DFT results

Formula, Space group, Case, Functional, Remark, Result, experimental value
GeO2, P63/mmc, -, MACE-MPA-0 (machine-learned potential), -, enthalpy of formation -1.7 eV/atom, "GeO2 (hexagonal, P3121): formation enthalpy = -132.2 kcal/mol (298 K)"
KBaI3 (potassium barium iodide), R-3, -, r2SCAN, -, electron effective mass 0.36 m₀, -
ThMoB4, Cmmm, -, r2SCAN, -, calculated density 9.031 g/cm3; nearest-neighbor distance averaged over all atoms 2.057 Å; lattice parameter along the a axis 7.491 Å; lattice parameter b 9.624 Å; c lattice constant 3.787 Å; average distance from the Mo site to its 11 nearest neighbors 2.448 Å, "density = 9.05 g/cm³ (X-ray density, X-ray diffraction), a = 7.481, b = 9.658, c = 3.771 Å (diffraction, on the paper's own axes)"
PbCd2S3, Cc, Cc order, LDA, doubtful: it includes the strain energy of another functional's geometry, energy relative to the ordered Imm2 structure -7.816 meV/atom, -
Fe-Co-Ni compound Fe2Co3Ni, P3m1, "+3% biaxial strain parallel to (11-20), zero out-of-plane strain", EAM (force field), -, strain energy 19.95 meV/atom; average of the two in-plane principal stresses (tension taken as positive) 8.672 GPa, -
Pb2SnTiO6 (lead tin titanium oxide), P4/mmm, at p = 12 GPa, PET-MAD-S 1.6+D3(BJ) (machine-learned potential), -, V/N 12 A^3/atom, -
WMoS4 (tungsten molybdenum sulfide), -, atomically thin sheet, PBEsol, -, lattice parameter along the a axis 3.145 Å; lattice parameter b 5.652 Å; nearest-neighbor distance averaged over all atoms 2.402 Å; z_max − z_min of the atomic positions 3.463 Å; shortest bond length from Mo to its first coordination sphere 2.375 Å; first-shell Mo bond distance (max.) 2.746 Å, -
SnSi2CGe2, Cm, "(001) biaxial strain, ε = +2.4%", rSCAN, doubtful, density of states N(E) averaged over approximately EF ± 0.2 eV 0.108 states/eV per atom, -
BaSrTi2O6 (barium strontium titanium oxide), Amm2, -, HSEsol, -, theoretical band-gap energy 3.5 eV, "BaSrTi2O6 (alloy, Pm-3m): band gap = 3.46 eV (film, optical absorption edge)"
Mg2ZnO3 (magnesium zinc oxide), P-3m1, "ε = -1.5% along [0001], all other strain components zero", HSE06, -, theoretical band-gap energy 5.1 eV, -
MgAl2O4 (magnesium aluminum oxide), Imma, "(010) biaxial strain, ε = +2.4%", PET-OMat-S (machine-learned potential), without LO-TO splitting, highest optical phonon frequency at Γ 712 cm-1, "unstrained MgAl2O4 (cubic spinel, Fd-3m): highest zone-centre phonon = 768 cm⁻¹ (single crystal, confocal Raman)"
SiO2, P212121, "(100) biaxial strain, ε = -1.5%", Vashishta (force field), -, strain energy 1.442 meV/atom; average of the two in-plane principal stresses (tension taken as positive) -1.130 GPa, -
CaBi2Pb, P4/mmm, "+1% uniaxial strain along [100], other dimensions held", TPSS, -, density of states N(E) averaged over approximately EF ± 0.2 eV 0.585 states/eV per atom; mean carrier speed at the Fermi energy 6.880 10⁵ m/s; strain energy 0.378 meV/atom; uniaxial stress (tension positive) 0.491 GPa, -
Hg3Zn3SSe5, P3m1, -, PET-OMAD-S (machine-learned potential), -, enthalpy of formation -0.4 eV/atom, -
Hf2ZrMoN4 (hafnium zirconium molybdenum nitride), P4mm, at p = 4 GPa, PBEsol, -, V/N 11 A^3/atom, -
Sr2PtTeO6, I4/m, -, PBEsol, -, enthalpy of formation -1.7 eV/atom, -
PbSi9 (lead silicide), R3m, at p = 2 GPa, r2SCAN, -, V/N 21 A^3/atom, -
RhCo4, I4/mmm, -, PW91, -, density of states N(E) averaged over approximately EF ± 0.2 eV 1.308 states/eV per atom; spin polarisation near the Fermi level -40.97 %; maximum spin magnetic moment on a single atom 1.710 Bohr magnetons, -
In2S3, R-3m, -, LDA, -, lowest zone-centre optic mode frequency (negative when imaginary) -67.89 cm-1, -
K4MnPtF12, R-3m, -, PET-OMat-S (machine-learned potential), -, V/N 17 A^3/atom, -
W3MoS7Se, P3m1, -1.5% uniaxial strain along [1-100], MACE-MPA-0+D3(BJ) (machine-learned potential), -, V/N 18 A^3/atom, -
Ti2RuFeO6, R3, -, PBE, doubtful, density of states N(E) averaged over approximately EF ± 0.2 eV 0.526 states/eV per atom, -
Ba2SrZr3O9 (barium strontium zirconium oxide), Amm2, -, SevenNet-l3i5 (machine-learned potential), -, VRH shear modulus G 61.41 GPa; VRH Young's modulus 161.5 GPa; polycrystalline Poisson's ratio ν (Hill average) 0.315; polycrystalline longitudinal sound velocity 6.329 km/s; transverse acoustic velocity vT in polycrystalline form 3.290 km/s; Debye temperature from elastic wave velocities 442.3 K, -
W-Mo-Ru-Rh compound W2Mo2Ru3Rh, Pm, under uniaxial strain of -1.2% in the [100] direction, r2SCAN, -, V/N 15 A^3/atom, -
SrHF, F-43m, "(001) biaxial strain, ε = +0.75%", PBEsol, -, theoretical band-gap energy 4.4 eV, -
CaSrZr2O6, Cmmm, -, rigid-ion Morse (force field), -, V/N 14 A^3/atom, -
Mg-Au-Sn compound Mg2AuSn, F-43m, -, PET-MAD-S 1.6 (machine-learned potential), -, C11 14.46 GPa; C12 63.93 GPa; C44 -9.43 GPa, -
LaYAl2O6 (lanthanum yttrium aluminum oxide), R32, under uniaxial strain of +3.6% in the [11-20] direction, PBEsol, "doubtful: the cells may differ in a second way, such as a distortion that only some of them made, so their differences needn't come from the stated change", lowest zone-centre optic mode frequency (negative when imaginary) -81.47 cm-1; direction-averaged optical dielectric constant 4.507, -
MgSeO4, Cmcm, -, PBEsol+U, -, V/N 12 A^3/atom, -
MnO (manganese oxide), R-3m, -, PBE, -, maximum spin magnetic moment on a single atom 4.057 Bohr magnetons, "ordered moment = 4.7 μB (NaCl type, rhombohedrally distorted, for Mn)"
Sn2GeSiO8, P2/m, "+4.5% biaxial strain parallel to (001), zero out-of-plane strain", HSE06@PBE, -, theoretical band-gap energy 2.0 eV, -
Co3Pt2Ni3, P-4m2, -2% biaxial strain in the (001) plane, EAM (force field), -, V/N 12 A^3/atom, -